Simulation summary

Q: What does DFT (r2SCAN) give for O-site Se (next to 1 Mo) in VMoO5 in Cm (substituted fraction x = 1/20)?
A: The lattice constant a is 9.730 Å, the b-axis lattice constant is 3.677 Å, the c lattice constant is 6.550 Å, the avg. dopant–NN distance is 2.286 Å and the ΔV_atom/V_atom is 6.856 %.

Q: What does BEEF-vdW give for the Ru3Co2Ni2(0001) surface in R-3m (thickness t = 14.3 Å)?
A: The density of states within about 0.2 eV of the Fermi energy is 1.590 states/eV per atom, the spin polarization P close to the Fermi level is -3.03 % and the largest local spin magnetic moment μ_spin is 1.351 Bohr magnetons.

Q: What does DFT (r2SCAN) give for a neutral H vacancy in KBaCoH6 in F-43m (36-atom cell, from the pure elements)?
A: The defect formation energy is 1.21 eV.

Q: What does r2SCAN+SOC give for Sc4Au3In in R-3m?
A: The density of states within about 0.4 eV of the Fermi energy is 0.710 states/eV per atom.

Q: What does WC give for Zr2Nb3Fe in R-3m?
A: The density of states within about 0.4 eV of the Fermi energy is 0.953 states/eV per atom.

Task: estimate the r2SCAN+SOC result for the (11-20) surface of Ti2CAs in R-3m (6.3 Å film).
Answer: density of states within about 0.2 eV of the Fermi energy 0.487 states/eV per atom

Task: estimate the DFT-PBEsol result for Mg-site Mn in Mg2FeO4 in I41/amd (substituted fraction x = 1/8).
Answer: lattice constant a 5.878 Å, c lattice constant 8.310 Å, average distance from the dopant site to its 6 nearest neighbors 1.916 Å and ΔV_atom/V_atom 0.052 %

Q: What does DFT-PBEsol give for the ordered Cd0.25Zn0.75S(010) surface in Pmn21 (thickness t = 13.4 Å)?
A: The computed band-gap energy is 1.55 eV.
Experiment gives Cd0.25Zn0.75S (alloy, P63mc) a band gap of 3.2 eV (film, optical absorption).